First-principles data

MnB4 (No. 14) by r²SCAN, at 300 K with vibrations → volume 7 Å³ per atom [experiment: MnB4 (C2/m): volume = 7.33 Å³/atom (diffraction)]
K4Nb2S11 (Pca21) by vdW-DF2 → volume 28 Å³ per atom [experiment: volume = 25.87 Å³/atom (293 K, diffraction)]
K2Si2O5 (No. 9) by revTPSS → lattice constant a 16.730 Å, lattice constant b 11.338 Å, lattice constant c 10.071 Å, cell angle β 116.66 degrees
Fe2Ta (No. 194) by optB86b-vdW → net moment 0.1 μB per atom
PrH2 (No. 225) by HSEsol → energy of formation -0.8 eV per atom [experiment: formation enthalpy = -200 kJ/mol (single crystal, 298 K)]
bct In by rev-vdW-DF2 → isotropic shear modulus 7.06 GPa, isotropic Young's modulus 19.9 GPa, isotropic Poisson's ratio 0.412, elastic constant C11 63.2 GPa, elastic constant C12 22.5 GPa, elastic constant C13 31.9 GPa [experiment: shear modulus = 3.6 GPa, Young's modulus = 10.8 GPa (in tension), Poisson's ratio = 0.45 (polycrystal, ultrasonic pulse-echo), C11 = 44.4 GPa (tetragonal, single crystal, 300 K, adiabatic), C12 = 40.1 GPa (body-centered tetragonal, single crystal, 298 K, adiabatic), C13 = 40.51 GPa (tetragonal)]
MgZn2-type Mn2Hf by optB88-vdW → lattice constant a 4.873 Å, lattice constant c 8.127 Å [experiment: a = 5.007, c = 8.237 Å (MgZn2 type (C14))]
scheelite-type MoBaO4 by PBE0 → volume 17 Å³ per atom [experiment: volume = 16.67 Å³/atom (298 K, diffraction)]
V3LiO8 (No. 11) by AM05 → volume 12 Å³ per atom [experiment: volume = 11.48 Å³/atom (diffraction)]
zinc-blende AlP (F-43m), on the r2SCAN structure by TASK → theoretical least direct gap 4.79 eV [experiment: smallest direct gap = 3.62 eV (zincblende, 300 K, excitonic gap, photoluminescence)]
clausthalite (PbSe) by HSE06 → energy of formation -0.6 eV per atom [experiment: formation enthalpy = -24.6 kcal/mol (298 K)]
corundum-type Ti2O3 (No. 167) by revTPSS → isotropic shear modulus 88.0 GPa, isotropic Young's modulus 233 GPa, isotropic Poisson's ratio 0.327, elastic constant C11 342 GPa, elastic constant C12 168 GPa, elastic constant C13 173 GPa [experiment: shear modulus = 94.5 GPa, Poisson's ratio = 0.303 (α-Al2O3 type, 300 K, Hill average of single-crystal constants, ultrasonic pulse)]